Computed values

| Compound | Symmetry | Case | experiment | Theory | Result |
|---|---|---|---|---|---|
| rhombohedral NiHfS3 | R-3m | - | - | r²SCAN+rVV10 | net magnetic moment μ 0.00 Bohr magnetons per atom |
| monoclinic SrPtAs2O5 | C2/c | - | - | r²SCAN+rVV10 | density ρ 6.14 g cm⁻³; energy above the lowest-energy combination of other phases 29 meV atom⁻¹; atomization energy per atom 4.94 eV per atom |
| monoclinic MgTi2V2N5 | C2/m | - | - | DFT-r2SCAN | density ρ 5.21 g cm⁻³; energy above the lowest-energy combination of other phases 22 meV atom⁻¹; atomization energy per atom 5.98 eV per atom; N(E_F) 0.10 per eV per atom |
| hexagonal Cr8IrC7 | P-6m2 | - | - | DFT-PBEsol | bulk modulus K 362 GPa |
| Ba4Mo2TcO12 | P63mc | - | - | r²SCAN+U | shear modulus μ 55 GPa; Young's modulus 140 GPa |
| orthorhombic Ag4NiTe4 | Immm | - | - | r²SCAN+rVV10 | net magnetic moment μ 0.00 Bohr magnetons per atom |
| cubic NiIn2 | Fm-3m | - | - | DFT-r2SCAN | bulk modulus K 93 GPa |
| MoMn3AlAs4 | Cmc21 | - | - | r²SCAN+rVV10 | V/N 17.9 Å^3/atom |
| orthorhombic CoPSe | Pmn21 | - | - | DFT-r2SCAN | bulk modulus K 143 GPa |
| triclinic Mn7Fe16O32 | P-1 | - | - | r²SCAN+U | net magnetic moment μ 0.78 Bohr magnetons per atom |
| triclinic NbGe5 | P-1 | without spin polarization | - | DFT-r2SCAN | density ρ 6.31 g cm⁻³; atomization energy per atom 4.35 eV per atom; N(E_F) 0.10 per eV per atom |
| orthorhombic FePt | Imma | - | FePt (P4/mmm): bulk modulus 208.1 GPa (293 K, electromagnetic acoustic resonance) | DFT-r2SCAN | bulk modulus K 219 GPa |
| monoclinic Sn2RuSe6 | C2/m | - | - | r²SCAN+rVV10 | net magnetic moment μ 0.00 Bohr magnetons per atom |
| triclinic Fe13Si2 (012) | P-1 | - | - | DFT-r2SCAN | E_surf 2.45 J m-2 |
| IrBeAl | I4mm | - | - | DFT-r2SCAN | shear modulus μ 118.2 GPa; Young's modulus 297 GPa |
| orthorhombic Mg3MoN4 | Pmn21 | - | - | DFT-r2SCAN | density ρ 3.65 g cm⁻³; energy above the lowest-energy combination of other phases -82 meV atom⁻¹; atomization energy per atom 4.74 eV per atom |
| hexagonal La2ScN3 | P63/mmc | - | - | DFT-r2SCAN | net magnetic moment μ 0.00 Bohr magnetons per atom |
| Tb13Cr3Ge2Te12 | P4mm | - | - | DFT-r2SCAN | noncollinear stabilization energy relative to the most stable collinear configuration 0.0 meV per magnetic atom; energy gain of noncollinear order at fixed geometry 0.0 meV per magnetic atom; noncoplanar energy gain ΔE vs. the lowest collinear or coplanar spin arrangement 0.0 meV per magnetic atom; E(trial's own order) − E(lowest order found, collinear or not) 0.0 meV per magnetic atom |
| triclinic SrCuC | P-1 | - | - | DFT-r2SCAN | density ρ 4.82 g cm⁻³; energy above the lowest-energy combination of other phases 70 meV atom⁻¹; atomization energy per atom 4.49 eV per atom; N(E_F) 0.16 per eV per atom |
| hexagonal ZrN | P63/mmc | - | ZrN (Fm-3m): bulk modulus 248 GPa | DFT-r2SCAN | bulk modulus K 258 GPa |
| trigonal Gd4O5 | P-3m1 | - | - | DFT-r2SCAN | computed band gap 0.00 eV |
| Cs2Rb2HgS2 | R-3m | - | - | r²SCAN+rVV10 | E_form -1.03 eV per atom |
| monoclinic SrZrSi | P2/m | - | - | DFT-r2SCAN | density ρ 3.97 g cm⁻³; energy above the lowest-energy combination of other phases 79 meV atom⁻¹; atomization energy per atom 4.64 eV per atom; N(E_F) 0.42 per eV per atom |
| tetragonal MnMoO4 | P-421m | - | MnMoO4 (α, C2/m): density 4.02 g/cm³ | r²SCAN+U | density ρ 5.48 g cm⁻³; energy above the lowest-energy combination of other phases 53 meV atom⁻¹; N(E_F) 0.01 per eV per atom |